Simulation summary

Br1 P1 Sn1 [P3m1] by LDA → lowest ω_opt(Γ) (< 0 if imaginary) 45.92 cm-1
Mg1 O3 Si1 [R3c], +1.5% [0001] uniaxial strain by PBE → lowest ω_opt(Γ) (< 0 if imaginary) 273.1 cm-1, average ε∞ 3.381, polarization-averaged long-wavelength refractive index 1.839, linear birefringence (e-ray index minus o-ray index) 0.019; vs expt.: unstrained Mg1 O3 Si1 (Pbca): electronic permittivity 2.69 (along b, 60 K, polarised infrared reflectance); unstrained Mg1 O3 Si1 (clinoenstatite): refractive index 1.654 (at 589 nm, single value for biaxial crystal); unstrained Mg1 O3 Si1 (enstatite, Pbca): size of the birefringence 0.009 (single crystal, at 589 nm, natural mineral, gamma minus alpha)
As1 I2 K1 Sr2 [P-6m2] by PBEsol → lowest ω_opt(Γ) (< 0 if imaginary) 44.39 cm-1
CsCl-type RbBr, +1.5% [110] uniaxial strain by r2SCAN → lowest ω_opt(Γ) (< 0 if imaginary) 72.55 cm-1
Ca2TiRuO6 [Pmm2] by MACE-MPA-0 (machine-learned potential) → lowest ω_opt(Γ) (< 0 if imaginary) 38.95 cm-1
Al1 Co2 Ta1 [P4/mmm] by r2SCAN → lowest ω_opt(Γ) (< 0 if imaginary) 145.4 cm-1
Ag1 As1 Ca1 [P63/mmc], using the CaAuAs cell parameters by PBEsol → lowest ω_opt(Γ) (< 0 if imaginary) -36.80 cm-1
Nb4 Se15 Ta2 [Cm] by SevenNet-l3i5 (machine-learned potential) → lowest ω_opt(Γ) (< 0 if imaginary) 25.38 cm-1
Hf1 Si4 Ti1 Zr2 [Pmm2] by MACE-MPA-0 (machine-learned potential) → lowest ω_opt(Γ) (< 0 if imaginary) 54.25 cm-1
Ge1 O4 Si1 [Cmmm], (001) in-plane biaxial strain of -0.75% by rigid-ion Morse (force field) → lowest ω_opt(Γ) (< 0 if imaginary) 179.2 cm-1
cubic SrSi2 by PET-OMat-S (machine-learned potential) → lowest ω_opt(Γ) (< 0 if imaginary) 80.20 cm-1
Ge2 N4 Tl1 Y1 [I-4] by MACE-MPA-0 (machine-learned potential) → lowest ω_opt(Γ) (< 0 if imaginary) 76.97 cm-1